DFT results

crystal & space group & case & expt. & theory & remark & result \\
\hline
MnCoNi$_{2}$ & R3m, no. 160 & - & - & GGA-PBEsol & - & magnetic moment 1.54 μB per atom \\
C & - & sheet, +3% uniaxial strain along a shortest lattice vector, other dimensions held & - & GGA-PBE & - & energy relative to the unstrained cell 22.77 meV/atom; uniaxial stress, positive in tension 9.797 N/m \\
GeTiO$_{3}$ & P4mm, no. 99 & - & - & PET-MAD-S 1.6 (machine-learned potential) & - & lowest optical phonon at the zone centre (negative if imaginary) -126.0 cm⁻¹ \\
Se & Pm-3m, no. 221 & - & Se (P21/c): volume = 30.28 Å³/atom (diffraction) & PBE+D3(BJ) & - & volume 21.8 Å³ per atom \\
Pb$_{2}$MgSe$_{2}$Te & P-3m1, no. 164 & - & - & GGA-PBEsol & - & lattice constant a 4.235 Å; lattice constant c 10.54 Å; density 7.347 g/cm³; mean distance to the nearest neighbour 2.960 Å; shortest distance from Pb to its first shell of neighbours 3.063 Å; longest distance from Pb to its first shell of neighbours 3.167 Å \\
PbCrO3 & Pm-3m & - & a = 4.005 Å (perovskite) & r2SCAN meta-GGA & not the ground state & lattice constant a 3.855 Å; density 8.903 g/cm³; mean distance to the nearest neighbour 2.087 Å \\
InGa$_{2}$N$_{3}$ & C222, no. 21 & - & - & GFN1-xTB (tight binding) & - & lowest optical phonon at the zone centre (negative if imaginary) 84.69 cm⁻¹ \\
CoCu & Pmmn, no. 59 & - & - & GGA-PBEsol & - & formation energy 0.11 eV per atom \\
Cd2ZnTe3 & P63mc & - & - & GGA-PBE & - & volume 34.0 Å³ per atom \\
CoRh & P-6m2, no. 187 & - & - & GGA-PBE & - & magnetic moment 1.22 μB per atom \\
IrRh$_{2}$Al & P4/mmm, no. 123 & - & - & GGA-PBEsol & - & resistivity times mean free path, ρλ (in the basal plane) 6.305 10⁻¹⁶ Ω m²; resistivity times mean free path, ρλ (along c) 8.597 10⁻¹⁶ Ω m²; Poisson's ratio (Hill average) 0.285; longitudinal speed of sound in a polycrystal 5.807 km/s; transverse speed of sound in a polycrystal 3.182 km/s; elastic Debye temperature 442.7 K \\
Al$_{4}$Te$_{2}$SeS & P3m1, no. 156 & - & - & DFT-LDA & - & volume 26.0 Å³ per atom \\
Pt$_{3}$S$_{2}$Se$_{4}$ & P3m1, no. 156 & - & - & PBE+D3(BJ) & doubtful & density of states within about 0.2 eV of the Fermi level 0.185 states/eV per atom \\
wurtzite InN & P6$_{3}$mc, no. 186 & +3% biaxial strain in the (0001) plane & - & GFN1-xTB (tight binding) & - & energy relative to the unstrained cell 12.46 meV/atom; mean in-plane stress, positive in tension 3.699 GPa \\
LiCuBr$_{2}$ & - & sheet, +1% uniaxial strain in its plane, at right angles to a shortest lattice vector, other dimensions held & - & DFT-LDA & - & energy relative to the unstrained cell 0.032 meV/atom; uniaxial stress, positive in tension 0.173 N/m \\
TaVP & Pnma, no. 62 & - & - & GGA-PBE & - & largest spin moment on one atom 0.000 μB \\
MnNiAs$_{2}$S$_{6}$ & C2, no. 5 & - & - & DFT-LDA & doubtful: it includes the strain energy of another functional's geometry & formation energy -0.31 eV per atom \\
VSnSe$_{4}$ & P-3m1, no. 164 & -1.5% uniaxial strain along [11-20] & - & DFT-LDA & - & density of states within about 0.2 eV of the Fermi level 0.436 states/eV per atom; spin polarisation near the Fermi level 65.40 %; largest spin moment on one atom 1.516 μB \\
CdPbSTe & R3m & - & - & r2SCAN meta-GGA & - & formation energy -0.53 eV per atom \\
rhombohedral LaFeO$_{3}$ & R-3c, no. 167 & at 6 GPa & - & MS2 & - & calculated smallest direct gap 1.287 eV \\
SnNbS2Se2 & P3m1 & - & - & rev-vdW-DF2 & - & volume 22.4 Å³ per atom \\
wurtzite BeO & P6$_{3}$mc, no. 186 & +2.4% biaxial strain in the (10-10) plane, other dimensions held & - & Tersoff (force field) & - & energy relative to the unstrained cell 13.80 meV/atom; mean in-plane stress, positive in tension 11.84 GPa \\
HfWO$_{4}$ & Pc, no. 7 & +1.2% shear strain between [001] and [010] & - & GGA-PBE & - & density of states within about 0.4 eV of the Fermi level 0.336 states/eV per atom \\
α-Si3N4 & P31c & -0.5% uniaxial strain along [0001] & - & PW91 & - & hole mass (harmonic mean over directions) 1.374 m_e \\
InGaSeTe & R3m & - & - & PET-OMAD-S+D3(BJ) (machine-learned potential) & - & lowest optical phonon at the zone centre (negative if imaginary) 15.63 cm⁻¹ \\
VSi$_{5}$C$_{6}$ & P-4m2, no. 115 & - & - & GFN1-xTB (tight binding) & - & elastic constant C33 249.7 GPa; elastic constant C44 103.0 GPa \\
GaAl$_{2}$As$_{3}$ & I-4m2, no. 119 & - & - & GFN1-xTB (tight binding) & - & bulk modulus 63 GPa \\
GaAl$_{2}$Sb$_{3}$ & Imm2, no. 44 & +2.25% uniaxial strain along [010] & - & HSE06@PBE & - & calculated band gap 1.27 eV \\
Pd$_{2}$Cu$_{2}$InSnBi$_{2}$ & P3m1, no. 156 & +1.12% shear strain between [1-100] and [0001] & - & GGA-PBEsol & - & density of states within about 0.2 eV of the Fermi level 0.353 states/eV per atom; energy relative to the unstrained cell 0.401 meV/atom; shear stress 0.559 GPa \\
ZrNbO4 & P-4m2 & - & - & r²SCAN+rVV10 & - & calculated band gap 0.00 eV \\
ordered In$_{0.5}$Ga$_{0.5}$S & - & sheet, +1.5% biaxial strain in its plane & - & CHGNet 0.3.0 (machine-learned potential) & - & energy relative to the unstrained cell 1.869 meV/atom; mean in-plane stress, positive in tension 0.644 N/m \\
IrPt$_{4}$Al$_{7}$ & P2/m, no. 10 & at 16 GPa & - & GGA-PBE & - & longest distance from Pt to its first shell of neighbours 2.908 Å; change in volume -9.300 % \\